Simulation summary

Crystal & Space group & Functional & Volume [Å³/atom] & measured \\
\hline
PtSbI & P42/mmc & r2SCAN+rVV10 & 29.6 & - \\
tetragonal SrCo2Nb2O8 & I41/acd & r2SCAN+U & 13.3 & - \\
Ba7MnRu16O48 & P31m & DFT-r2SCAN & 14.8 & - \\
Nb6FeRh & Pm-3 & r2SCAN+rVV10 & 16.7 & - \\
hexagonal Ta3AlC2 & P63/mmc & DFT-r2SCAN & 13.2 & volume 13.18 Å³/atom (293 K, diffraction) \\
tetragonal Ti2CuSi2 & P4/mnc & DFT-r2SCAN & 14.2 & - \\
Sr7Mn4SnSb4O24 & P1 & DFT-HSE06 & 12.5 & - \\
Ca4ZrTi3Ge4O20 & P-1 & DFT-r2SCAN & 12.3 & - \\